{"formula": "Ba1 O6 Sr1 Zr2", "sg": "Imm2", "xc": "MS2", "calculated smallest direct gap [eV]": 3.881}
{"formula": "Al2 Ru1 Zr1", "sg": "F-43m", "xc": "LDA", "calculated smallest direct gap [eV]": 0.311}
{"formula": "Al2 In1 Sb3", "sg": "Pmn2_1", "xc": "LDA", "calculated smallest direct gap [eV]": 0.717}
{"formula": "CsI2", "sg": "C2/m", "xc": "RS-DDH", "calculated smallest direct gap [eV]": 3.120}
{"formula": "Cu2 Se1 Sn1 Te3 Zn1", "sg": "Cm", "case": "+1% biaxial strain in the (001) plane", "xc": "HSE06", "remark": "doubtful", "calculated smallest direct gap [eV]": 0.549}
{"formula": "GaS", "sg": "R3m", "case": "+1.5% biaxial strain in the (0001) plane", "xc": "r2SCAN0", "calculated smallest direct gap [eV]": 3.299, "lab value": "unstrained GaS (P63/mmc): smallest direct gap 2.92 eV (modulated reflectance at room temperature)"}
{"formula": "At1 Bi1 S1", "sg": "P2_1/m", "case": "+4.5% uniaxial strain along [100], other dimensions held", "xc": "HSE06+D3(BJ)", "calculated smallest direct gap [eV]": 2.010}
{"formula": "SrCdAsI", "sg": "R-3m", "case": "+2% biaxial strain in the (0001) plane", "xc": "LDA (VWN)", "calculated smallest direct gap [eV]": 0.350}
{"formula": "Li2HfI6", "sg": "R-3", "xc": "r2SCAN", "calculated smallest direct gap [eV]": 2.519}
{"formula": "orthorhombic Bi2S3", "case": "-0.75% biaxial strain in the (100) plane", "xc": "evGW0@r2SCAN", "calculated smallest direct gap [eV]": 1.941, "lab value": "Bi2S3 (Pnma): smallest direct gap 1.7 eV (electrodeposited film)"}
{"formula": "B1 I1 N2 Sr2", "sg": "R-3m", "xc": "M05", "calculated smallest direct gap [eV]": 5.341}
{"formula": "Al1 Au2 In1 S2 Se2", "sg": "C2", "case": "-3% biaxial strain in the (010) plane, other dimensions held", "xc": "GLLB-SC", "calculated smallest direct gap [eV]": 3.024}
{"formula": "Ga1 In3 Mg2 O8", "sg": "R-3m", "case": "-2.4% biaxial strain in the (11-20) plane", "xc": "HSE06", "calculated smallest direct gap [eV]": 3.760}
{"formula": "KO", "sg": "C2/m", "xc": "GW (G0W0 from r2SCAN)", "calculated smallest direct gap [eV]": 4.663}
{"formula": "ordered Mg0.5Cd0.5S", "sg": "R3m", "xc": "TASK", "calculated smallest direct gap [eV]": 3.558}
{"formula": "CsCaCO3F", "sg": "P-6m2", "xc": "HSE06", "calculated smallest direct gap [eV]": 6.119}
{"formula": "Ag2 Hf1 Te4 Zn1", "sg": "I-4", "xc": "HSE06", "calculated smallest direct gap [eV]": 2.072, "direction-averaged hole mass mh (harmonic mean) [mₑ]": 0.520}
{"formula": "In1 O4 P1", "sg": "Cmmm", "case": "+5.4% shear strain between [010] and [100]", "xc": "PBEsol", "calculated smallest direct gap [eV]": 1.260}
{"formula": "Zn8SeTe7", "sg": "P-42m", "xc": "GW (G0W0 from r2SCAN)", "calculated smallest direct gap [eV]": 2.398}
{"formula": "Be1 Li2 Si1 Te4", "sg": "I-4", "case": "at 2 GPa", "xc": "HISS", "calculated smallest direct gap [eV]": 2.718}
{"formula": "F1 Hg1 Rb1", "sg": "P4/nmm", "case": "on the lattice of CsHgF", "xc": "WC", "calculated smallest direct gap [eV]": 2.157}
{"formula": "Ag1 F8 La1 Sr2", "sg": "I4/mmm", "case": "on the lattice of Ca2LaAgF8", "xc": "HSE06", "calculated smallest direct gap [eV]": 5.627}
{"formula": "ordered LiSe0.75S0.25", "sg": "P3m1", "xc": "HSE06", "calculated smallest direct gap [eV]": 1.326}
{"formula": "Cu2SiS3", "sg": "Cmc21", "case": "+2% uniaxial strain along [100]", "xc": "r2SCAN+rVV10", "calculated smallest direct gap [eV]": 1.790, "lab value": "unstrained Cu2SiS3 (Cc): band gap 2.56 eV (powder)"}
{"formula": "Ga1 In1 N4 Sc2", "sg": "R3m", "case": "on the lattice of InGaAl2N4", "xc": "PBEsol", "calculated smallest direct gap [eV]": 1.770}
{"formula": "ordered Sn0.5Ge0.25Si0.25", "sg": "C2", "case": "+1.2% uniaxial strain along [100]", "xc": "HSEsol", "calculated smallest direct gap [eV]": 0.451}
{"formula": "Br1 Cs1 I1 K1", "sg": "R3m", "case": "+2% uniaxial strain along [0001]", "xc": "HSE06", "calculated smallest direct gap [eV]": 4.716}
{"formula": "Br1 Ca1 I2 K1", "sg": "P1", "xc": "LDA", "calculated smallest direct gap [eV]": 3.855}
{"formula": "As3 Na1 Zn4", "sg": "R-3m", "xc": "HSE06", "remark": "doubtful", "calculated smallest direct gap [eV]": 0.712}
{"formula": "Ag1 Au3 Li4 Se4", "sg": "C2/m", "case": "on the lattice of Li4AgAu3S4", "xc": "RS-DDH", "calculated smallest direct gap [eV]": 1.892}
{"formula": "As1 Mg1 P1 Sn1", "sg": "I2_12_12_1", "case": "on the lattice of CdSnPAs", "xc": "PBEsol", "calculated smallest direct gap [eV]": 0.821}
{"formula": "H1 K1 Se1", "sg": "R3m", "xc": "HSE06", "calculated smallest direct gap [eV]": 3.803}